| formula | space group | case | theory | remark | result | measured |
|---|---|---|---|---|---|---|
| V5Nb5K6O28 | No. 8 | pair: Nb V | a learned potential | - | minimum ΔE_swap for one atom pair (MLIP energies and geometries, no DFT relaxation) -0.22 eV; machine-learned potential energy difference, lowest competing ordering minus the given structure, in cells relaxed by that potential and not by DFT (smallest cells, or any size if clearly below that structure) -3 meV atom⁻¹ | - |
| α-CsCl | - | - | r2SCAN+rVV10 | - | density ρ 4.10 g cm⁻³; energy above the convex hull of competing phases -361 meV atom⁻¹; energy of cohesion 3.39 eV per atom | density 3.99 g/cm³ (CsCl type, 293 K, X-ray density), cohesive energy 3.23 eV per atom |
| SnCr2F7 | No. 3 | - | DFT-r2SCAN | the magnetic order is undecided | maximum local moment m_max 2.50 μ_B; magnetization 0.54 T; absolute spin polarisation at the Fermi level 76 %; energy advantage of parallel spin alignment over the best alternative arrangement 1 meV per magnetic atom | - |
| PtPd2Co2 | No. 139 | - | DFT-r2SCAN | - | density ρ 12.86 g cm⁻³; energy of cohesion 4.73 eV per atom; DOS at EF 0.678 per eV per atom | - |
| GeSi5 | Cmc21 | - | HSE06+D3 | - | volume per atom 20 Å3/atom | - |
| TcCuO4 | No. 227 | - | r2SCAN+U+rVV10 | - | enthalpy of formation -1.3 eV per atom | - |
| Sr2NiSi2 | C2/m | (20-1) surface, no spin | DFT-r2SCAN | - | surface energy per unit area 0.6 J/m2 | - |
| GaKTe2 | No. 140 | - | the study of doping limits (r2SCAN, against HSE06's band edges) | - | n-type dopability limit below the conduction-band minimum (CBM) 0.00 eV | - |
| Ag2Pt2B | No. 127 | - | DFT-r2SCAN | - | enthalpy of formation -0.2 eV per atom | - |
| ZrTiO4 | P2/c | - | DFT-r2SCAN | - | enthalpy of formation -3.5 eV per atom | ZrTiO4 (Pbcn): formation enthalpy -2024.1 kJ/mol (298 K) |
| LiSi2P3 | No. 36 | - | G0W0 with the Wannier-Mott model (from r2SCAN) | with the binding by the Wannier-Mott model | lowest direct excitonic transition energy from G₀W₀ and the Bethe–Salpeter equation 2.52 eV | - |
| LaVO3 | Pnma | neutral O vacancy | DFT-r2SCAN | - | net moment change per monovacancy (ΔM_vac) 0.00 μ_B | - |
| Tl3SbS3(01-12) slab | No. 160 | - | r2SCAN+rVV10 | - | surface energy per unit area 0.3 J/m2 | - |
| V5Si12 | C2 | (001) surface | DFT-r2SCAN | perhaps lowered by a distortion | surface energy per unit area 0.5 J/m2 | - |
| In17GdAs6Se36 | No. 1 | - | r2SCAN+rVV10 | - | density ρ 5.45 g cm⁻³; energy above the convex hull of competing phases 42 meV atom⁻¹; energy of cohesion 3.31 eV per atom | - |
| Hf2TlN3 | No. 164 | - | DFT-r2SCAN | - | volume per atom 14 Å3/atom | - |
| NaCuSe | Pnma | - | DFT-r2SCAN | - | volume per atom 25 Å3/atom | NaCuSe (P4/nmm): volume 19.11 Å³/atom (diffraction) |
| Ba2Mg14Pt8Cu21 | R-3m | - | DFT-r2SCAN | - | volume per atom 16 Å3/atom | - |
| UV2O7(SeO3) | P-1 | (10-1) surface | r2SCAN+rVV10 | - | surface energy per unit area 0.2 J/m2 | - |
| Ba4PdPt3Si4 | R3 | - | DFT-r2SCAN | - | volume per atom 25 Å3/atom | - |
| Ti3ScC3N | No. 160 | - | DFT-r2SCAN | - | volume per atom 10 Å3/atom | - |
| PtNiSi | No. 189 | - | DFT-r2SCAN | - | enthalpy of formation -0.6 eV per atom | - |
| ordered Hg0.25Zn0.75Te | No. 156 | - | r2SCAN+rVV10 | - | magnetic moment per atom 0.0 μB/atom | - |
| Ba8S7 | No. 225 | - | DFT-HSE06 | - | density ρ 4.15 g cm⁻³ | - |
| Sc2BAs3O12 | No. 176 | - | DFT-r2SCAN | - | volume per atom 14 Å3/atom | - |
| Ag47TlS24 | No. 10 | - | r2SCANh | - | magnetic moment per atom 0.0 μB/atom | - |
| YNa2IO6 | No. 14 | - | DFT-r2SCAN | - | enthalpy of formation -1.9 eV per atom | - |
| Lu2Ca2Si2O9 | No. 14 | - | PBEsol ΔSCF, scaled to measurement | - | estimated E_abs (Ce³⁺, lowest 4f→5d) 3.71 eV | - |
| Mo32O47 | No. 5 | - | r2SCAN+U | - | volume per atom 12 Å3/atom | - |
| ordered HgIn0.5Ga0.5 | No. 122 | - | r2SCAN+rVV10 | - | magnetic moment per atom 0.0 μB/atom | - |
| TiSi2O6 | No. 96 | - | DFT-HSE06 | - | computed VBM–CBM gap 6.2 eV | - |
| CoAl | P213 | - | DFT-r2SCAN | - | volume per atom 12 Å3/atom | - |